{"compound": "AgBaLiS4Sn", "space_group": "I-4", "system": "face: (0 0 1)", "method": "r2SCAN+rVV10", "proportion of the equilibrium crystal habit covered by {001} faces [%]": 16}
{"compound": "Ni3InSnSe2", "space_group": "R-3m", "method": "r2SCAN meta-GGA", "crystallographic density D_x [g/cm3]": 7.88, "energy relative to competing phases [meV atom⁻¹]": 64, "E_coh per atom [eV/atom]": 3.85, "DOS(E_F) [per eV per atom]": 0.49}
{"compound": "HI2Y", "space_group": "P63/mmc", "method": "r2SCAN+rVV10", "mean atomic volume [A^3/atom]": 26.6}
{"compound": "B5N3O3", "space_group": "P-62m", "method": "r2SCAN meta-GGA", "calculated minimum direct band gap [eV]": 4.73}
{"compound": "Ge11Sc16Se", "space_group": "P-4", "method": "r2SCAN meta-GGA", "formation energy [eV/atom]": -0.97}
{"compound": "CsN44Nb2Si22TiW8", "space_group": "Pm", "method": "r2SCAN meta-GGA", "net magnetic moment μ [μB/atom]": 0.00}
{"compound": "CuO4Re", "space_group": "Cmcm", "method": "r2SCAN meta-GGA", "crystallographic density D_x [g/cm3]": 6.36, "E_coh per atom [eV/atom]": 5.22, "experimental value": "CuO4Re (phase not stated): density 5.7 g/cm³"}
{"compound": "Ca3LiO6Ru (11-20)", "space_group": "R-3c", "method": "the study of adsorption in HSE06 (starting from r2SCAN's structures)", "HSE06 ΔE_ads(H) [eV]": -1.20}
{"compound": "Cl6Mg2Ru", "space_group": "R-3", "method": "r2SCAN+rVV10", "crystallographic density D_x [g/cm3]": 3.18, "energy relative to competing phases [meV atom⁻¹]": 41, "E_coh per atom [eV/atom]": 3.69}
{"compound": "BaPbS2", "space_group": "Amm2", "method": "DD-RSH-CAM with spin-orbit coupling", "calculated band gap E_g [eV]": 2.62}
{"compound": "B6BrK3O10 (31-42)", "space_group": "R3m", "method": "r2SCAN meta-GGA", "surface formation energy [J/m²]": 0.76}
{"compound": "Ba26YO26N", "space_group": "I4mm", "method": "r2SCAN0", "net magnetic moment μ [μB/atom]": 0.00}
{"compound": "hexagonal Fe3Sn", "method": "r2SCAN meta-GGA", "mean atomic volume [A^3/atom]": 14.2, "experimental value": "volume 13.98 Å³/atom (diffraction)"}
{"compound": "NbO3Rb", "space_group": "R3m", "system": "ion: O, by: vacancy, directions: 3", "method": "PBEsol (on a learned potential's structures, which DFT didn't relax again where its forces were small, with any size correction from that potential's own relaxations)", "remark": "here with no correction for the supercell's size", "3D O vacancy migration barrier [eV]": 0.58}
{"compound": "Ca2O4Sn", "space_group": "Pbam", "method": "HSEsol", "net magnetic moment μ [μB/atom]": 0.00}
{"compound": "RbGa3F8", "space_group": "P4/nmm", "method": "HSE06 hybrid DFT", "calculated minimum direct band gap [eV]": 4.76, "calculated fundamental gap including spin–orbit effects [eV]": 4.70}